Computed values

[GGA-PBEsol] tetragonal Nb2Ru3Co3 [P-4m2, no. 115], uniaxial strain ε = +0.5% along [100]: electronic DOS in a window of about ±0.2 eV centered on the Fermi energy = 1.074 states/eV per atom, energy difference ΔE with respect to the unstrained lattice = 0.138 meV per atom, uniaxial stress (tension positive) = 0.986 GPa
[GGA-PBEsol] B2 FeAl, under biaxial strain of +1% in the (110) plane: electronic DOS in a window of about ±0.2 eV centered on the Fermi energy = 1.082 states/eV per atom, average vF = 3.131 10⁵ m/s, spin polarization ratio near the Fermi energy = -74.61 %, highest spin moment of any atom = 0.744 μ_B, energy difference ΔE with respect to the unstrained lattice = 2.893 meV per atom [experimental value: unstrained FeAl (Pm-3m): ordered moment = 0 μB (for Fe)]
[GGA-PBEsol] monoclinic Pd2Au3Cu2Si3 [P2/m, no. 10]: electronic DOS in a window of about ±0.2 eV centered on the Fermi energy = 0.318 states/eV per atom
[GGA-PBE] monoclinic W3Ge2Si4 [C2/m, no. 12], under +3% shear between [001] and [010]: electronic DOS in a window of about ±0.2 eV centered on the Fermi energy = 0.136 states/eV per atom
[TPSS] hexagonal ReSSe [P6_3mc, no. 186]: electronic DOS in a window of about ±0.2 eV centered on the Fermi energy = 0.710 states/eV per atom
[LDA] LaPbAlNbO6 [F-43m]: electronic DOS in a window of about ±0.2 eV centered on the Fermi energy = 0.500 states/eV per atom
[GGA-PBEsol] rhombohedral LaV2BiO6 [R32, no. 155]: electronic DOS in a window of about ±0.2 eV centered on the Fermi energy = 0.609 states/eV per atom, spin polarization ratio near the Fermi energy = 91.56 %, highest spin moment of any atom = 1.673 μ_B
[r²SCAN] orthorhombic SnSi3 [Pmma, no. 51], in the GeSi3 lattice: electronic DOS in a window of about ±0.2 eV centered on the Fermi energy = 0.081 states/eV per atom
[LDA] hcp Tl: electronic DOS in a window of about ±0.2 eV centered on the Fermi energy = 0.403 states/eV per atom, average vF = 11.87 10⁵ m/s
[GGA-PBE] HfVGe2 [R-3m], on the lattice of HfTiGe2: electronic DOS in a window of about ±0.2 eV centered on the Fermi energy = 0.725 states/eV per atom, average vF = 2.273 10⁵ m/s, spin polarization ratio near the Fermi energy = 52.85 %, highest spin moment of any atom = 0.951 μ_B, orientationally averaged unscreened plasma frequency = 2.804 eV, ħω_p,ab = 2.788 eV
[r²SCAN] trigonal PtNiGe3 [P3m1, no. 156]: electronic DOS in a window of about ±0.2 eV centered on the Fermi energy = 0.462 states/eV per atom
[LAK] tetragonal Ba2TiVO6 [P4/mmm, no. 123]: electronic DOS in a window of about ±0.2 eV centered on the Fermi energy = 0.199 states/eV per atom, spin polarization ratio near the Fermi energy = 100 %, highest spin moment of any atom = 1.038 μ_B